{"compound": "Ge0.896Sn0.104Se", "space_group": "Pnma, #62", "system": "chemically disordered alloy", "method": "r2SCAN+rVV10", "alloy formation energy relative to the end members [meV atom⁻¹]": 2.4, "regular-solution interaction parameter [eV per shared site]": 0.051, "volumetric mass density [g/cm³]": 5.40, "(V − V_Vegard)/V_Vegard [%]": 0.2}
{"compound": "Ti3SiN", "space_group": "Cmcm, #63", "system": "dilute solid solution of cobalt", "method": "r2SCAN", "remark": "it replaces Si", "E_sol at the solubility limit [eV]": 0.64, "ΔV on adding the solute [Å³ per solute atom]": -0.2, "impurity moment μ_imp [μB]": 1.4}
{"compound": "La5Nb2O12", "space_group": "C2/m, #12", "method": "r2SCAN", "cell volume per atom [Å3/atom]": 15.6}
{"compound": "A-La2O3", "system": "Si-Sr pair (Si_La–Sr_La)", "method": "r2SCAN", "binding energy Eb ((Si_La–Sr_La)^{×} formed from Si_La^{•} + Sr_La′, energy released on pairing) [eV]": 0.33, "binding energy Eb ((Si_La–Sr_La)′′ formed from Si_La′ + Sr_La′, energy released on pairing) [eV]": 0.00}
{"compound": "Ce3IBr7", "space_group": "P3m1, #156", "method": "r2SCAN+rVV10", "overall nucleus-to-nucleus thickness of the 2D sheet [angstrom]": 3.68, "monolayer strain on release from the crystal [%]": 0.6, "interlayer spacing in the crystal [angstrom]": 6.47, "nearest atom-pair distance across the interlayer gap [angstrom]": 3.91}
{"compound": "NaNbS2", "space_group": "P6_3/mmc, #194", "system": "(10-10) surface, top layer a half layer of NaNb, then S, from the bulk band edges", "method": "HSE06", "conduction band minimum below the vacuum level [eV]": 1.99}
{"compound": "wurtzite GaN", "space_group": "P6_3mc, #186", "system": "As-Fe pair (As_N–Fe_Ga)", "method": "HSE06", "E(2+/+) - E_VBM [eV]": 0.02, "E_CBM - E(2+/+) [eV]": 3.18, "E(+/0) - E_VBM [eV]": 1.16, "E_CBM - E(+/0) [eV]": 2.03, "E(0/-) - E_VBM [eV]": 2.65, "E_CBM - E(0/-) [eV]": 0.55}
{"compound": "PbTe0.743Se0.257", "space_group": "Fm-3m, #225", "system": "chemically disordered alloy", "method": "r2SCAN+rVV10", "formation energy [eV/atom]": -0.53}
{"compound": "Cs2NaAl3F12", "space_group": "R-3m", "system": "(01-12) surface, ending in Cs over 2 F, from the bulk band edges", "method": "r2SCAN", "ionization potential (IP) [eV]": 8.04}
{"compound": "In2GeS4", "space_group": "C2/m", "system": "(110) surface, ending in half a plane of Ge over S", "method": "r2SCAN", "direction-averaged surface stress (tensile positive) [N/m]": -0.1}
{"compound": "zinc-blende AlAs", "system": "La–vacancy pair moving on the Al sublattice, -3 charge state", "method": "HSE06", "3D migration energy barrier Em [eV]": 2.45}
{"compound": "BaCu2O2", "space_group": "I41/amd", "method": "r2SCAN", "cell volume per atom [Å3/atom]": 16.5, "measured": "volume 16.48 Å³/atom (diffraction)"}